Calculated properties

According to r2SCAN, the 197Au Mössbauer resonance in MgAu2(SO4)4 [Fdd2] has a gold quadrupole splitting Δ of -0.67 mm/s, an electric field gradient (EFG) Vzz at gold nuclei of -5.68 ×10²¹ V/m² and a gold electric field gradient (EFG) asymmetry parameter of 0.82.
According to r2SCAN, the 197Au Mössbauer resonance in YAu2Sn [P6_3/mmc] has a gold quadrupole splitting Δ of -0.52 mm/s, an electric field gradient (EFG) Vzz at gold nuclei of -4.94 ×10²¹ V/m² and a gold electric field gradient (EFG) asymmetry parameter of 0.00.
At the r2SCAN level, YMg11Au [C2/m] shows an electric field gradient (EFG) Vzz at gold nuclei of -4.87 ×10²¹ V/m², a gold electric field gradient (EFG) asymmetry parameter of 0.53, a magnitude of e²qQ/h at the Au site of 64.5 MHz and a highest pure quadrupole resonance frequency of gold of 33.7 MHz.
At the r2SCAN + SOC level, Ta2V3Co [R-3m] shows an orbital moment of Ta for a-axis magnetisation of -0.014 μ_B and an orbital moment of Co for a-axis magnetisation of 0.038 μ_B.
According to r2SCAN, Ni2RhPt [I4/mmm] has an electric field gradient (EFG) Vzz at rhodium nuclei of 1.04 ×10²¹ V/m², an electric field gradient (EFG) Vzz at platinum nuclei of 2.79 ×10²¹ V/m² and a platinum electric field gradient (EFG) asymmetry parameter of 0.00.
At the r2SCAN level, the 193Ir Mössbauer resonance in NiIr2 [Cmcm] shows an iridium quadrupole splitting Δ of 0.74 mm/s, an electric field gradient (EFG) Vzz at iridium nuclei of 4.39 ×10²¹ V/m² and an iridium electric field gradient (EFG) asymmetry parameter of 0.77.
At the r2SCAN level, AgAu2Zn2 [P4/mbm] shows an electric field gradient (EFG) Vzz at gold nuclei of 7.89 ×10²¹ V/m², a gold electric field gradient (EFG) asymmetry parameter of 0.01, a magnitude of e²qQ/h at the Au site of 104 MHz and a highest pure quadrupole resonance frequency of gold of 52.2 MHz.
According to r2SCAN, the 193Ir Mössbauer resonance in Y2RhIrB2N2 [P-4m2] has an iridium quadrupole splitting Δ of 6.38 mm/s, an electric field gradient (EFG) Vzz at iridium nuclei of 41.4 ×10²¹ V/m² and an iridium electric field gradient (EFG) asymmetry parameter of 0.00.
According to r2SCAN, IrCuIn2 [Amm2] has an electric field gradient (EFG) Vzz at iridium nuclei of 12.3 ×10²¹ V/m², an iridium electric field gradient (EFG) asymmetry parameter of 0.09, a magnitude of e²qQ/h at the Ir site of 244 MHz and a highest pure quadrupole resonance frequency of iridium of 122 MHz.
According to r2SCAN, BaPt2Au4 [I4/mmm] has an electric field gradient (EFG) Vzz at gold nuclei of 22.6 ×10²¹ V/m², a gold electric field gradient (EFG) asymmetry parameter of 0.98, a magnitude of e²qQ/h at the Au site of 299 MHz and a highest pure quadrupole resonance frequency of gold of 172 MHz.
According to r2SCAN, a neutral Lu vacancy in CaLu2O4 [Pnma] (site 4c at 0.08 0.25 0.39, Lu-rich) has a ΔEf without atomic relaxation of 14.57 eV.
At the r2SCAN+rVV10 level, C18H20Au2N8 [P-1] shows an electric field gradient (EFG) Vzz at gold nuclei of -91.3 ×10²¹ V/m², a gold electric field gradient (EFG) asymmetry parameter of 0.07, a magnitude of e²qQ/h at the Au site of 1207 MHz and a highest pure quadrupole resonance frequency of gold of 604 MHz.
At the r2SCAN+rVV10 level, Au2P2S6 [C2/m] shows an electric field gradient (EFG) Vzz at gold nuclei of 14.1 ×10²¹ V/m², a gold electric field gradient (EFG) asymmetry parameter of 0.19, a magnitude of e²qQ/h at the Au site of 186 MHz and a highest pure quadrupole resonance frequency of gold of 93.8 MHz.
According to r2SCAN, CrMnRuGe [I-4m2] has a cell volume per atom of 13.7 Å3/atom.
At the r2SCAN with HSE06 band edges level, a Br-on-N antisite (Br_N) in La2NBr2F [Ibam] (in the growth regime where the defect forms most readily) (remark: further charges may be stable) shows a defect formation energy ΔHD,q (q = +2, EF = EV) of -3.65 eV.
According to HSE06, Sn on As's site in PtSi3As2 [P1] (site 1a at 0.44 0.69 0.31) has an acceptor level (0/-1) above Ev of 0.00 eV and an acceptor level (0/-1) below Ec of 0.76 eV.
According to r2SCAN+rVV10, the 189Os Mössbauer resonance in SrOs2O8 [C2/m] has an Os Mössbauer quadrupole coupling constant e²qQ of 7.32 mm/s, an electric field gradient (EFG) Vzz at osmium nuclei of 10.3 ×10²¹ V/m² and an osmium electric field gradient (EFG) asymmetry parameter of 0.10.
According to r2SCAN with HSE06 band edges, substitutional Co on the Zr site (Co_Zr) in Mg4ZrN4 [P-1] (in the growth regime where the defect forms most readily) has a defect formation energy ΔHD,q (q = +3, EF = EV) of 0.35 eV, a defect formation energy ΔHD,q (q = +2, EF = EV) of 0.38 eV and a defect formation energy ΔHD,q (q = +1, EF = EV) of 0.86 eV.
At the r2SCAN level, the a-Sc0.7In0.3O1.5/GaN interface (remark: a learned potential made the glass) shows a volumetric mass density of the gate dielectric of 4.648 g/cc and an insulator ε∞ of 4.159.
At the r2SCAN+rVV10 level, SrAu2As4 [Fddd] shows an electric field gradient (EFG) Vzz at gold nuclei of -64.5 ×10²¹ V/m² and a gold electric field gradient (EFG) asymmetry parameter of 0.15.
According to r2SCAN, TaNb14Pt [Cmmm] has an electric field gradient (EFG) Vzz at platinum nuclei of 6.00 ×10²¹ V/m² and a platinum electric field gradient (EFG) asymmetry parameter of 0.18.
According to r2SCAN, GeSi2O6 [C2/c] (at a temperature of 600 K) has a median mean free path (MFP) of heat-conducting phonons of 4.1 nm, a median heat-carrier speed of 3.0 km s⁻¹ and a median relaxation time τ of the heat carriers of 1.2 ps.
At the G0W0 and the Wannier-Mott model, for the lowest exciton, which may be dark or indirect level, kesterite Cu2ZnGeS4 [I-4] (on the r2SCAN structure) (remark: with the binding by the Wannier–Mott model) shows a computed optical energy gap of 1.83 eV. In the lab, Cu2ZnGeS4 (I-4) shows a band gap of 2.25 eV (single crystal, spectroscopic ellipsometry at room temperature).
At the r2SCAN + SOC level, CsBa2Nb3O10 [P4/mmm] shows an intrinsic a-axis thermopower at 900 K of -727 μV K⁻¹.
According to r2SCAN + SOC, VMn3Ga2C2 [P3m1] has a magnetocrystalline anisotropy coefficient of 0.31 MJ/m³ and a MCA energy of 0.060 meV per magnetic atom.
According to r2SCAN, V11Pt [Immm] has an electric field gradient (EFG) Vzz at platinum nuclei of 2.59 ×10²¹ V/m² and a platinum electric field gradient (EFG) asymmetry parameter of 0.66.
According to r2SCAN+rVV10, ordered AgInTe1.5Se0.5 [C2] has a Te a-axis RMS displacement at 298 K of 0.147 Å, a r.m.s. amplitude of vibration of tellurium parallel to the b axis at 298 K of 0.140 Å, a r.m.s. amplitude of thermal vibration of Te along the c-axis at T = 298 K of 0.135 Å, a Se a-axis RMS displacement at 298 K of 0.129 Å, a r.m.s. amplitude of vibration of selenium parallel to the b axis at 298 K of 0.135 Å and a r.m.s. amplitude of thermal vibration of Se along the c-axis at T = 298 K of 0.141 Å.
At the r2SCAN+rVV10 level, YSbTe [P4/nmm] shows a formation energy per atom of -1.31 eV per atom.
At the r2SCAN + SOC level, La2Ni9Al [Cmmm] shows a m_orb(La) for M ∥ b of -0.004 μ_B.
At the r2SCAN + SOC level, TlGd(SeO4)2 [P-3m1] shows a magnetocrystalline anisotropy coefficient of -0.071 MJ/m³ and a MCA energy of -0.099 meV per magnetic atom.
According to r2SCAN + SOC, AgCrZrS4 [Cm] has a magnetocrystalline anisotropy coefficient of 0.0041 MJ/m³ and a MCA energy of 0.0037 meV per magnetic atom.
At the r2SCAN level, Y3Pt2AuIn3 [P-62m] shows an electric field gradient (EFG) Vzz at platinum nuclei of 42.8 ×10²¹ V/m², a platinum electric field gradient (EFG) asymmetry parameter of 0.00, an electric field gradient (EFG) Vzz at gold nuclei of 15.2 ×10²¹ V/m² and a gold electric field gradient (EFG) asymmetry parameter of 0.00.